Calculated properties

Within PBE+D3(BJ), the As$_{Se}$ defect (next to 3 In) in GaInSeTe [P3m1, #156] (site fraction 1/8) is found to have a lattice constant a of 4.064 angstrom, a length of lattice vector c of 16.58 angstrom, an average bond length at the dopant site (3 nearest neighbors) of 2.612 angstrom and a per-atom volume change ΔV/V$_0$ of -1.114 %.
Within PBE+D3(BJ), the I$_{Te}$ defect (site 2 of 2) in SSeSn$_2$Te$_2$ [P3m1, #156] (site fraction 1/8) is found to have a lattice constant a of 3.942 angstrom, a length of lattice vector c of 12.33 angstrom, an average bond length at the dopant site (3 nearest neighbors) of 3.102 angstrom and a per-atom volume change ΔV/V$_0$ of 1.297 %.
The W$_{Hf}$ defect in delta-HfN (25% W doping) was studied in DFT-PBE, where its lattice constant a equals 4.490 angstrom, its average bond length at the dopant site (6 nearest neighbors) equals 2.260 angstrom and its per-atom volume change ΔV/V$_0$ equals -2.942 %.
Within DFT-PBE, the In$_{Mg}$ defect in BaBi$_2$Mg$_2$ [P-3m1, #164] (25% In doping, +1.5% biaxial strain in the (0001) plane) is found to have a lattice constant a of 4.993 angstrom, a length of lattice vector c of 8.229 angstrom, an average bond length at the dopant site (4 nearest neighbors) of 3.010 angstrom and a per-atom volume change ΔV/V$_0$ of -0.392 %.
A sheet of CdI$_4$Mg was studied in DFT-PBEsol, where its lattice constant a equals 4.175 angstrom, its unit-cell edge length b equals 7.235 angstrom and its distance between the outermost atomic planes equals 3.389 angstrom.
Within DFT-PBE, CoSb$_3$ skutterudite is found to have a lattice constant a of 9.111 angstrom. Measurements on it find a = 9.039 Å (skutterudite, 298 K).
Within DFT-PBE, the Cu$_{Mg}$ defect in AsKMg [P4/nmm, #129] (site fraction 1/8) is found to have a lattice constant a of 4.511 angstrom, a length of lattice vector c of 7.951 angstrom, an average bond length at the dopant site (4 nearest neighbors) of 2.675 angstrom and a per-atom volume change ΔV/V$_0$ of -1.839 %.
The P$_{C}$ defect in CNb$_2$S MAX phase (site fraction 1/8) was studied in DFT-PBEsol, where its lattice constant a equals 3.301 angstrom, its length of lattice vector c equals 11.62 angstrom, its average bond length at the dopant site (6 nearest neighbors) equals 2.440 angstrom and its per-atom volume change ΔV/V$_0$ equals 2.757 %.
Within DFT-r2SCAN, the Mo$_{Nb}$ defect (site 2 of 2) in C$_2$NbSi [P3m1, #156] (site fraction 1/8) is found to have a lattice constant a of 3.194 angstrom, a length of lattice vector c of 10.99 angstrom, an average bond length at the dopant site (4 nearest neighbors) of 2.016 angstrom and a per-atom volume change ΔV/V$_0$ of -0.864 %.
CCsNS [Pnma, #62] was studied in DFT-r2SCAN, where its lattice constant a equals 8.039 angstrom, its unit-cell edge length b equals 6.301 angstrom, its length of lattice vector c equals 8.413 angstrom, its mass density equals 2.977 g cm⁻³, its average nearest-neighbor distance ⟨d$_{NN}$⟩ equals 1.793 angstrom and its shortest interatomic distance d$_{min}$ equals 1.185 angstrom. Measurements on CCsNS (Pnma) find a = 7.978, b = 6.332, c = 8.332 Å (diffraction, on the paper's own axes) and a density of 2.98 g/cm³ (orthorhombic).
Within DFT-PBEsol, the Bi$_{Ta}$ defect in C$_2$NbTa [P-6m2, #187] (site fraction 1/8) is found to have a lattice constant a of 3.701 angstrom, a length of lattice vector c of 4.456 angstrom, an average bond length at the dopant site (5 nearest neighbors) of 2.315 angstrom and a per-atom volume change ΔV/V$_0$ of 2.769 %.
Within DFT-PBE, the Bi$_{Ge}$ defect in GeSi$_2$Sn [R3m, #160] (site fraction 1/7) is found to have a lattice constant a of 4.138 angstrom, a length of lattice vector c of 20.52 angstrom, an average bond length at the dopant site (4 nearest neighbors) of 2.809 angstrom and a per-atom volume change ΔV/V$_0$ of 2.249 %.